DFT results

Q: What does GGA-PBEsol give for hcp Tm (P6_3/mmc) (under uniaxial strain of -2% in the [11-20] direction)?
A: The volume per atom is 30.7 Å³ per atom.
In experiments on unstrained Tm (P63/mmc), the volume is 30.10 Å³/atom (diffraction).

Task: estimate the GGA-PBE result for manganese palladium germanide (MnPdGe) (P-62m) (cell parameters taken from TiPdGe).
Answer: net spin moment 1.10 Bohr magnetons per atom
In experiments on unstrained MnPdGe (P-62m), the net moment is 1.17 μB/atom (at 6 K).

Q: What does DFT-LDA give for moissanite-6H (SiC) (initial symmetry P63mc)?
A: The K0 is 228 GPa.
When SiC (P63mc) is measured, the bulk modulus is 226 GPa (6H polytype, single crystal, 300 K, single-crystal XRD in diamond anvil cell).

Task: estimate the GGA-PBE result for Ti2CN (Cmmm) (+1.5% shear strain between [100] and [010]).
Answer: N(E) within ~0.4 eV of EF 0.312 states/eV per atom, total energy per atom referenced to zero strain 1.468 meV per atom and shearing stress (τ) 3.153 GPa

Task: estimate the HSE result for manganese oxide (MnO2) (P4_2nm).
Answer: max. atomic spin moment ms 2.904 Bohr magnetons
Experiment gives MnO2 (rutile, P42/mnm) an ordered moment of 2.34 μB (for Mn, neutron scattering).

Q: What does PET-MAD-S 1.6 (machine-learned potential) give for tantalum niobium oxide (TaNbO5) (Pm) (under uniaxial strain of -1% in the [100] direction)?
A: The volume per atom is 13.7 Å³ per atom.

Task: estimate the r2SCAN+D3(BJ) result for scandium tantalum oxide (ScTaO4) (C2/c).
Answer: theoretical band-gap energy 4.27 eV

Task: estimate the HSE06@PBE result for a sheet of GeSe.
Answer: conduction band minimum below the vacuum level 3.14 eV